{"compound": "tetragonal La2VAsO8", "space_group": "I-4m2, #119", "method": "PET-OMAD-S (machine-learned potential)", "K_0 [GPa]": 49}
{"compound": "MgSnCl6", "space_group": "R-3", "method": "MACE-MPA-0 (machine-learned potential)", "K_0 [GPa]": 14}
{"compound": "orthorhombic VRh", "space_group": "Cmcm, #63", "method": "MACE-MPA-0 (machine-learned potential)", "K_0 [GPa]": 199}
{"compound": "cubic CsBaHgSb", "space_group": "F-43m, #216", "method": "vdW-DF3-opt2", "K_0 [GPa]": 23}
{"compound": "tetragonal HfZrV2Ge2", "space_group": "I4mm, #107", "method": "HISS", "K_0 [GPa]": 172}
{"compound": "PtSBr2", "space_group": "P21/m", "method": "rVV10", "K_0 [GPa]": 25}
{"compound": "tetragonal MgPt4ZnSb", "space_group": "P4/mmm, #123", "method": "PET-OMat-S (machine-learned potential)", "K_0 [GPa]": 144}
{"compound": "cubic Ti3W5", "space_group": "Im-3m, #229", "method": "r²SCAN", "K_0 [GPa]": 230}
{"compound": "rhombohedral BaMgC2O6", "space_group": "R-3, #148", "method": "HSE", "K_0 [GPa]": 77, "measured": "BaMgC2O6 (R-3c): bulk modulus 66.2 GPa (single crystal, single-crystal X-ray diffraction in a diamond-anvil cell)"}
{"compound": "monoclinic Pb4SeS2Te", "space_group": "C2/m, #12", "method": "GGA-PBEsol", "K_0 [GPa]": 54}
{"compound": "tetragonal Ta4CuGa", "space_group": "I422, #97", "method": "PET-OMat-S (machine-learned potential)", "K_0 [GPa]": 189}
{"compound": "rhombohedral Ba3PtAu2P3", "space_group": "R32, #155", "method": "PET-OMat-S (machine-learned potential)", "K_0 [GPa]": 64}